DFT results

compound; space group; case; theory; remark; result; experimental value
beta-OPb; -; Pd on the Pb site, 1/16 substitution; GGA-PBEsol; -; "calculated max. energy gap near EF 1.142 eV; calculated electronic gap between occupied and empty levels 1.142 eV"; undoped OPb (massicot, Pbcm): band gap = 2.8 eV
HfSn2SiO8; Immm; neutral O vacancy (next to 1 Si), 24-atom cell; ωB97X; -; "calculated max. energy gap near EF 8.264 eV; calculated electronic gap between occupied and empty levels 8.264 eV"; -
Ca2CdAs2; Cmc21; neutral As vacancy (6-fold site), 30-atom cell; HSE; -; "calculated max. energy gap near EF 1.146 eV; calculated electronic gap between occupied and empty levels 0.000 eV"; undoped Ca2CdAs2 (Cmc21): band gap = 1.0 eV (UV/vis absorption)
indium aluminum arsenide In₂Al₅As₇; Cm; neutral vacancy on the Al sublattice (site 5 of 5), 42-atom host supercell; HLE17; -; "calculated max. energy gap near EF 1.261 eV; calculated electronic gap between occupied and empty levels 0.000 eV"; -
CsRbMg2Bi2; P4mm; neutral Rb vacancy, 24-atom cell; r²SCAN; -; "calculated max. energy gap near EF 0.988 eV; calculated electronic gap between occupied and empty levels 0.000 eV"; -
8H-SZn; -; C on the Zn site (site 2 of 4), 1/24 substitution; SCAN0; -; "calculated max. energy gap near EF 2.837 eV; calculated electronic gap between occupied and empty levels 2.837 eV"; undoped SZn (8H, P63mc): band gap = 3.83 eV
orpiment (As₂S₃); P2₁/c; Te on the S site (site 1 of 3), 1/24 substitution; DD-RSH-CAM; -; "calculated max. energy gap near EF 2.825 eV; calculated electronic gap between occupied and empty levels 2.825 eV"; undoped As2S3 (monoclinic, P21/c): band gap = 2.5 eV
B₂GeMgO₆; R3̄; neutral vacancy on the O sublattice, 40-atom host supercell; HSE; -; "calculated max. energy gap near EF 5.185 eV; calculated electronic gap between occupied and empty levels 5.185 eV"; -
calcium magnesium oxide CaMg₃O₄; Cmmm; Y on the Ca site, 1/6 substitution; WC; -; "calculated max. energy gap near EF 3.922 eV; calculated electronic gap between occupied and empty levels 0.000 eV"; -
Cd₅S₈Se₂Zn₅; Cm; neutral vacancy on the S sublattice (site 4 of 8), 40-atom host supercell; HSE; -; "calculated max. energy gap near EF 2.378 eV; calculated electronic gap between occupied and empty levels 2.378 eV"; -
tetragonal perovskite O₃PbTi; -; Ta on the Pb site, 1/8 substitution; HSE; -; "calculated max. energy gap near EF 2.194 eV; calculated electronic gap between occupied and empty levels 0.000 eV"; -
C₂MgMnO₆; R3̄; Cu on the Mn site, 1/4 substitution; TASK; doubtful: the moment doesn't fit the electron count, so bands are partly filled on this k-mesh; "calculated max. energy gap near EF 4.715 eV; calculated electronic gap between occupied and empty levels 0.000 eV"; -
SrGe2O5; C2/c; Rb substituting for Sr, 1 in 4; DD-r²SCANH; doubtful; calculated max. energy gap near EF 3.663 eV; -
CdZn5O6; C2/m; -; LDA; -; "calculated max. energy gap near EF 0.652 eV; calculated electronic gap between occupied and empty levels 0.652 eV"; -
Cu4In3AlSe8; P1; Pb substituting for In (site 1 of 3), 1 in 6; LDA; -; "calculated max. energy gap near EF 0.306 eV; calculated electronic gap between occupied and empty levels 0.000 eV"; CuIn0.75Al0.25Se2 (alloy, I-42d): band gap = 1.2 eV (film, optical transmission)
wurtzite BeO; P63mc; Pt substituting for Be, 1 in 18; WC; -; "calculated max. energy gap near EF 2.432 eV; calculated electronic gap between occupied and empty levels 0.407 eV"; undoped BeO (wurtzite, P63mc): band gap = 10.5 eV (approximate value)
magnesium cadmium zinc oxide Mg₂CdZnO₄; P4̄m2; -; M06-SX; -; "calculated max. energy gap near EF 3.187 eV; calculated electronic gap between occupied and empty levels 3.187 eV"; -
lanthanum silver molybdenum oxide LaAgMo₂O₈; I4̄; -; HSE; -; "calculated max. energy gap near EF 4.280 eV; calculated electronic gap between occupied and empty levels 4.280 eV"; -
F₃Ge₃O₄P; P1; neutral vacancy on the O sublattice (site 2 of 4), 33-atom host supercell; TPSSh; -; "calculated max. energy gap near EF 4.371 eV; calculated electronic gap between occupied and empty levels 4.371 eV"; -
Sb₂Se₅Sn; P1; -; TASK; -; "calculated max. energy gap near EF 2.000 eV; calculated electronic gap between occupied and empty levels 2.000 eV"; -
CdHgSSe; Pm; Mg on the Cd site (site 1 of 2), 1/8 substitution; HSE12s; -; "calculated max. energy gap near EF 1.006 eV; calculated electronic gap between occupied and empty levels 1.006 eV"; -
BNbO₄; F4̄3m; P on the O site, 1/16 substitution; HSE; -; "calculated max. energy gap near EF 2.249 eV; calculated electronic gap between occupied and empty levels 2.249 eV; total spin magnetic moment of the cell 1 Bohr magnetons; max. atomic spin moment ms 0.354 Bohr magnetons"; -
indium aluminum nitride InAl₄N₅; Imm2; neutral vacancy on the In sublattice, 50-atom host supercell; HSE; -; "calculated max. energy gap near EF 1.532 eV; calculated electronic gap between occupied and empty levels 1.396 eV; total spin magnetic moment of the cell 3 Bohr magnetons; max. atomic spin moment ms 0.640 Bohr magnetons"; Al0.8In0.2N (alloy, P63mc): band gap = 4.24 eV (film, along c, 300 K, spectroscopic ellipsometry)
β-cristobalite O₂Si; I4̄2d; neutral vacancy on the O sublattice, 24-atom host supercell; GGA-PBEsol; -; "calculated max. energy gap near EF 5.459 eV; calculated electronic gap between occupied and empty levels 5.459 eV"; undoped O2Si (phase not stated): band gap = 9.0 eV (indirect)